First-principles data

Q: What does rMS-RPBEl give for As_P in dittmarite-type KH₂CoPO₅ (1 in 4)?
A: The net μ_spin per cell is 12 Bohr magnetons and the maximum atom-resolved spin moment is 2.713 Bohr magnetons.

Q: What does DFT (r2SCAN) give for Sᵢ (q = 0) in Mg₃Zn₄S₂Se₅ (space group #160) (42-atom cell)?
A: The largest atomic shift in the host crystal is 1.300 Å.

Q: What does DFT (PBEsol) give for Ba3Cu6SiGe2 (space group C2/m)?
A: The incompressibility is 61 GPa.

Task: estimate the DFT (PBEsol) result for Sn_Mg in Mg₂LaPt₂ (space group #10) (1 in 12).
Answer: density of states within about 0.4 eV of the Fermi energy 0.539 states/eV per atom

Task: estimate the r2SCAN+rVV10 result for Sc₂N (001) (space group #141) (11.8 Å film).
Answer: density of states within about 0.2 eV of the Fermi energy 0.964 states/eV per atom

Task: estimate the PET-OMAD-S (machine-learned potential) result for La₂AsSe (001) (space group #141) (6.1 Å film).
Answer: surface energy 0.53 J/m^2

Q: What does DFT (LDA) give for V_S (q = 0) (site 3 of 3) in Hf₂Zr₂S₃Se₅ (space group #1) (24-atom cell) (remark: doubtful: the moment doesn't fit the electron count, so bands are partly filled on this k-mesh)?
A: The net μ_spin per cell is 0.651 Bohr magnetons and the maximum atom-resolved spin moment is 0.201 Bohr magnetons.

Task: estimate the SevenNet-l3i5 (machine-learned potential) result for Ti₇Ni₆ (space group #166).
Answer: lowest Γ-point phonon frequency excluding acoustic modes (imaginary reported as negative) 61.49 cm-1

Q: What does rMS-RPBEl give for Ti substituting for Lu in Lu2Sn2O7 (space group Fd-3m) (1 in 8) (remark: doubtful: it includes the strain energy of another functional's geometry)?
A: The substitutional energy is 2.93 eV.

Q: What does HSEsol give for a (010) film of Ag₂AlF₅ (about 14 Å thick (on the ordered crystal's own axes), with Br for the outermost F)?
A: The calculated min. direct gap is 1.690 eV.

Task: estimate the r2SCAN+D3(BJ)-ATM result for V_N (q = 0) (site 2 of 8) in Zn₃In₂Ge₃N₈ (space group #6) (32-atom cell).
Answer: calculated electronic gap between occupied and empty levels 0.000 eV

Q: What does SevenNet-0 (machine-learned potential) give for IrCo (112̄0) (space group #187) (7.9 Å film)?
A: The surface energy is 2.58 J/m^2.

Task: estimate the hybrid DFT (HSE06) result for I substituting for Se in Pd5Se2 (space group P-1) (1 in 8) (remark: doubtful: it includes the strain energy of another functional's geometry).
Answer: substitutional energy 1.11 eV

Task: estimate the hybrid DFT (HSE06) result for SrRh₂Zn (space group #166).
Answer: calculated band gap 0.00 eV

Task: estimate the evGW0@PBEsol result for rock-salt SrO (space group Fm-3m).
Answer: calculated band gap 5.19 eV
Experimentally, SrO (Fm-3m) has a band gap of 5.7 eV.

Task: estimate the SOGGA11 result for PuPb₂ (space group #141).
Answer: density of states within about 0.4 eV of the Fermi energy 2.316 states/eV per atom, near-EF spin polarization 77.12 % and maximum atom-resolved spin moment 5.274 Bohr magnetons

Task: estimate the DFT (r2SCAN) result for V_Pd (q = 0) (site 5 of 5) in ScPd₁₄Zn (space group #123) (32-atom cell, from the pure elements).
Answer: formation energy E_f 1.31 eV

Task: estimate the hybrid DFT (HSE06) result for Si substituting for As (site 2 of 2) in In7As4Sb3 (space group R3) (1 in 8).
Answer: calculated max. energy gap near EF 0.292 eV and calculated electronic gap between occupied and empty levels 0.000 eV

Task: estimate the DFT (PBEsol) result for AgCuAlGaSe₄ (space group #6).
Answer: GH 21.36 GPa, modulus of elasticity (Hill average) 57.81 GPa, maximum phonon frequency at Γ (simulation cell) 363.8 cm-1, AgCuAl₂Se₄–AgCuGa₂Se₄ mixing energy (Amm2 endmembers as reference) 0.926 meV/atom, Poisson's ratio from the Hill-averaged bulk and shear moduli 0.353 and longitudinal sound speed in the polycrystalline material 4.201 km/s

Task: estimate the DFT (r2SCAN) result for N substituting for O in LuAlB2O6 (space group R-3) (1 in 24).
Answer: calculated max. energy gap near EF 3.777 eV and calculated electronic gap between occupied and empty levels 2.173 eV

Task: estimate the hybrid DFT (HSE06) result for the (100) surface of La4RuIr (space group Cmmm) (9.4 Å film) (remark: doubtful: it includes the strain energy of another functional's geometry).
Answer: surface energy 0.69 J/m^2

Q: What does PET-OMAD-S (machine-learned potential) give for Baᵢ (q = 0) in BaSr₁₅ (space group #123) (32-atom cell, Sr-rich)?
A: The formation energy E_f is 1.75 eV.

Task: estimate the r2SCAN+rVV10 result for a sheet of germanium monosulfide (GeS) (space group #186) (1 layer) (remark: doubtful).
Answer: ionisation energy 6.73 eV
Measurements on GeS (orthorhombic layered, Pnma) find an ionisation energy of 5.74 eV (XPS).

Task: estimate the r2SCAN+D3(BJ) result for a sheet of Pd3NiSe8 (space group C2/m) (1 layer).
Answer: calculated min. direct gap 1.056 eV